monoclinic KLa2CuS4 (C2/m) was studied in hybrid DFT (HSE06), where its theoretical band gap E_g equals 0.8 eV.
cubic MoCr2Co2Be18 (Fd-3m) was studied in DFT (r2SCAN), where its density equals 3.78 g cm⁻³, its signed distance to the hull of all other phases (positive above) equals 111 meV per atom, its atomisation energy per atom equals 4.03 eV per atom and its total DOS at the Fermi energy equals 0.24 per eV per atom.
Within DFT (r2SCAN), EuPt4In (F-43m) is found to have a volume per atom of 19 Å3/atom.
Within an optimally tuned hybrid with spin-orbit coupling, orthorhombic Ta3O7F (Cmm2) is found to have a theoretical band gap E_g of 4.0 eV.
hexagonal TiPdSn (P63/mmc) was studied in DFT (r2SCAN), where its density equals 8.54 g cm⁻³, its signed distance to the hull of all other phases (positive above) equals 92 meV per atom, its atomisation energy per atom equals 4.56 eV per atom and its total DOS at the Fermi energy equals 0.58 per eV per atom.
Within r2SCAN+rVV10, orthorhombic LiVF3 (Fddd) is found to have an enthalpy of formation of -3.1 eV per atom.
Within DFT (r2SCAN), rhombohedral Li4Ti5V6S24 (R-3) (remark: the magnetic order is undecided) is found to have a largest atomic magnetic moment of 1.05 Bohr magnetons, a saturation magnetic polarisation J_s of 0.10 T, an absolute spin polarisation at the Fermi level of 99 % and a min(E_non-FM) − E_FM of 2 meV per magnetic atom.
CoGeO3 (R-3) (double counting: following, kelvin: 600) was studied in PBEsol+DMFT at 600 K, where its magnetic-ion contribution to the states at the poorer edge of the DMFT gap (0 if there is no gap or a wide band sets it) equals 0.0 % and its average long-lived magnetic moment of the Co atoms from DMFT equals 2.9 Bohr magnetons.
orthorhombic NbVO4 (Pna21) was studied in r2SCAN+rVV10, where its net spin moment equals 0.3 Bohr magnetons per atom.
hexagonal Ti2CP (P63/mmc) was studied in DFT (r2SCAN), where its enthalpy of formation equals -1.1 eV per atom.
hexagonal TiIrGe (P63/mmc) was studied in DFT (PBE), where its enthalpy of formation equals -0.7 eV per atom.
monoclinic YWO3N (Cc) was studied in r2SCAN+rVV10, where its volume per atom equals 12 Å3/atom.
Within G0W0@r2SCAN, monoclinic BiAlO3 (Cm) is found to have a theoretical difference between the direct and fundamental G0W0 band gaps without excitonic effects of 0.56 eV.
Within DFT (r2SCAN), cubic Fe3CoRh4 (Im-3m) is found to have a largest atomic magnetic moment of 3.43 Bohr magnetons, a saturation magnetic polarisation J_s of 1.79 T, an absolute spin polarisation at the Fermi level of 73 % and a min(E_non-FM) − E_FM of 63 meV per magnetic atom.
trigonal WOs2Si2 (P-3m1) was studied in DFT (r2SCAN), where its enthalpy of formation equals 0.1 eV per atom.
Within DFT (r2SCAN), tetragonal Lu2BiO2 (I4/mmm) is found to have an enthalpy of formation of -2.9 eV per atom.
Within r2SCAN+rVV10, orthorhombic lead iodide (Pnma) is found to have a net spin moment of 0.0 Bohr magnetons per atom.
A potassium interstitial in monoclinic KSi2N3 (C2/c) was studied in r2SCAN+rVV10, where its binding energy of a single interstitial K atom equals -5.41 eV, its single-K insertion potential equals -5.41 V and its change in total magnetic moment of the cell on adding one K atom equals 0.00 Bohr magnetons.
Li3AuS2 (P42/mcm) was studied in DFT (r2SCAN), where its volume per atom equals 17 Å3/atom. Experimentally, Li3AuS2 (Ibam) has a volume of 17.04 Å³/atom (153 K, diffraction).
Within DFT (PBE), cubic iron orthogermanate (Fd-3m) is found to have a volume per atom of 11 Å3/atom. In experiments on it, the volume is 10.63 Å³/atom (diffraction).
Within DFT (r2SCAN), orthorhombic U4BN4 (Cmcm) is found to have a net spin moment of 0.0 Bohr magnetons per atom.
CaTe2 (Pnnm) was studied in DFT (PBE), where its theoretical min. direct gap equals 1.22 eV.
Within DFT (PBE), tetragonal Na4FeBi4As (I4/mmm) is found to have a net spin moment of 0.1 Bohr magnetons per atom.
triclinic BaAlSi5O2N7 (P1) was studied in G0W0 with the Bethe-Salpeter equation (from r2SCAN), where its lowest direct exciton energy (G0W0+BSE) equals 6.00 eV and its theoretical exciton binding energy E_b accounted for in the optical band gap equals 0.68 eV.
FeVSbO6 (P42nm) was studied in r2SCAN+U, where its density equals 5.63 g cm⁻³ and its signed distance to the hull of all other phases (positive above) equals -3 meV per atom.
NaNiGaF6 (P312) was studied in r2SCAN+U, where its theoretical band gap E_g equals 5.5 eV.
Within r2SCAN linear response, α-MnAs (P63/mmc) (transition: Curie) is found to have a paramagnetic Curie temperature θ_p from linear-response theory of 783 K and a magnon bandwidth from linear-response theory of 151 meV. As measured, it has a Curie-Weiss temperature of 293 K (NiAs type, magnetic susceptibility).
Within DFT (PBEsol), orthorhombic BaFe2S3 (Cmcm) is found to have an enthalpy of formation of -1.1 eV per atom.
KCl3 (P2/m) was studied in DFT (r2SCAN), where its enthalpy of formation equals -1.2 eV per atom.
Within the learned potential PET-OMATPES, at its own relaxed structure and not DFT's, Na4FeAu3O8 (C2/m) is found to have an equilibrium volume predicted by a machine-learned interatomic potential of 12.90 Å3/atom, a MLFF-predicted E_form after MLFF relaxation of -1.056 eV per atom and a MLIP energy above competing phases (MLIP-relaxed structures) of 48 meV per atom.
Li3PS4 (P-43m) was studied in an optimally tuned hybrid (PBE-based), where its theoretical E_g,dir − E_g,fund (OT hybrid functional) equals 0.11 eV, its short-range HFX fraction α_SR (tuned) equals 38.4 % and its Wannier spread Ω of the orbital used for tuning equals 3.32 Å².
rhombohedral Ni4CuAl3 (R-3m) was studied in DFT (PBE), where its net spin moment equals 0.0 Bohr magnetons per atom.